Computed values

1. tetradymite-type Sb2SeTe2 in R-3m, No. 166: SevenNet-l3i5+D3(BJ) (machine-learned potential) (remark: without LO-TO splitting) highest phonon wavenumber at q = 0 (without LO–TO splitting) 186 cm⁻¹; vs expt.: highest zone-centre phonon = 168 cm⁻¹ (rhombohedral tetradymite-type, 300 K, polarised micro-Raman)
2. triclinic CdBaAs2O7 in P-1, No. 2, -1.5% biaxial strain in the (001) plane: CHGNet 0.3.0 (machine-learned potential) V/N 15.3 Å³ per atom
3. 2H-silicon carbide in P6_3mc, No. 186, +1% uniaxial strain along [0001]: PBE lowest optical phonon frequency at Γ (imaginary shown as negative) 257.4 cm⁻¹, mean electronic dielectric constant ε∞ 7.114; vs expt.: unstrained SiC (2H, P63mc): electronic permittivity = 6.51 (in the basal plane)
4. trigonal LaLuO3 (lanthanum lutetium oxide) in P3m1, No. 156, -0.8% biaxial strain in the (0001) plane: MACE-MPA-0 (machine-learned potential) V/N 14.6 Å³ per atom
5. WC-type molybdenum mononitride in P-6m2, No. 187: PBEsol V/N 9.9 Å³ per atom; vs expt.: MoN (P63mc): volume = 10.01 Å³/atom (diffraction)
6. monoclinic YIn3Sc4N8 in Pm, No. 6: revTPSS hole effective mass (harmonic mean over directions) 0.587 m_e
7. hexagonal PbMnGd in P6_3/mmc, No. 194: PBE (remark: not the ground state) density 9.695 g cm⁻³, average nearest-neighbor distance 2.987 angstrom, lattice constant a 4.891 angstrom, length of lattice vector c 6.935 angstrom, mean distance d_avg of the 3 nearest atoms from the Mn site 2.824 angstrom
8. diamond cubic tin, +0.5% biaxial strain in the (001) plane: LDA density of electronic states g(E) within roughly 0.2 eV on either side of the Fermi level 0.081 states/eV per atom
9. tetragonal BiNiO3 (bismuth nickelate) in P4mm, No. 99: PET-OMat-S (machine-learned potential) V/N 12.0 Å³ per atom
10. monoclinic ordered Si0.5Ge2.5N4 in Pm, No. 6, +1.5% biaxial strain in the (001) plane, other dimensions held: HSE06@PBE theoretical energy band gap 3.67 eV
11. monoclinic ordered Hf0.5Ti0.5O2 in C2/m, No. 12: r2SCAN (remark: doubtful: it includes the strain energy of another functional's geometry) formation energy -3.52 eV/atom; vs expt.: HfTiO4 (orthorhombic alpha-PbO2 type, disordered, Pbcn): formation enthalpy = -2034 kJ/mol (powder, 298 K, oxide-melt solution calorimetry with tabulated oxide enthalpies)
12. orthorhombic NiMn in Amm2, No. 38, +2% uniaxial strain along [010]: MEAM (force field) strain energy per atom 2.372 meV/atom, tension-positive uniaxial stress 3.110 GPa
13. VFeC in P3m1, +0.8% uniaxial strain along [0001]: PW91 net magnetization 0.41 Bohr magnetons per atom
14. cubic Ni4DyP12 in Im-3, No. 204: PBE formation energy -0.37 eV/atom
15. cubic Cr (chromium metal) in Im-3m, No. 229, at 6 GPa: r2SCAN density of electronic states g(E) within roughly 0.2 eV on either side of the Fermi level 0.600 states/eV per atom, mean carrier speed at the Fermi energy 5.800 10⁵ m/s, direction-averaged ωp 7.423 eV, direction-averaged resistivity scaling figure of merit (ρ0λ) 5.861 10⁻¹⁶ Ω m²
16. orthorhombic In4TeSe2S in Fmm2, No. 42, -2% biaxial strain in the (001) plane: PET-OMAD-S (machine-learned potential) strain energy per atom 4.565 meV/atom, mean in-plane stress σ∥ (positive = tensile) -1.381 GPa
17. trigonal Pb5SiC2 in P3m1, No. 156, -0.75% biaxial strain in the (0001) plane: PBEsol lattice constant a 3.302 angstrom, length of lattice vector c 19.02 angstrom, density 10.06 g cm⁻³, average nearest-neighbor distance 2.484 angstrom, shortest C nearest-neighbour distance 1.430 angstrom, maximum first-shell bond length around carbon 1.430 angstrom
18. zinc blende cadmium sulphide in F-43m, No. 216, -3% biaxial strain in the (001) plane: HSE06 theoretical minimum direct energy gap 2.164 eV; vs expt.: unstrained CdS (zincblende, F-43m): band gap = 2.53 eV
19. monoclinic Ti3SrBa2O9 in Cm, No. 8, +0.75% biaxial strain in the (001) plane: PBEsol lattice constant a 5.664 angstrom, b lattice parameter 16.94 angstrom, length of lattice vector c 3.927 angstrom, density 5.727 g cm⁻³, average nearest-neighbor distance 2.063 angstrom, shortest Ba nearest-neighbour distance 2.753 angstrom
20. TiSn2S3Se3 in P3m1: PBE+D3(BJ) (remark: doubtful: the gap is so narrow that the bands may be inverted) CBM effective mass 0.72 m_e
21. orthorhombic RuTaO4 in Pmn2_1, No. 31: LDA theoretical energy band gap 0.00 eV
22. hexagonal Co3Ir in P-6m2, No. 187: PBEsol V/N 11.6 Å³ per atom
23. orthorhombic Ge4C in Imma, No. 74: r2SCAN (remark: doubtful: it includes the strain energy of another functional's geometry) formation energy 0.64 eV/atom
24. tetragonal Ag2YBaO5 in P4/mmm, No. 123: MACE-MPA-0 (machine-learned potential) elastic constant C44 13.46 GPa, Voigt-Reuss-Hill Poisson ratio ν_VRH 0.355, polycrystalline longitudinal sound velocity 4.390 km s⁻¹, transverse acoustic velocity vT in polycrystalline form 2.083 km s⁻¹, elastic-constant Debye temperature TD 282.3 K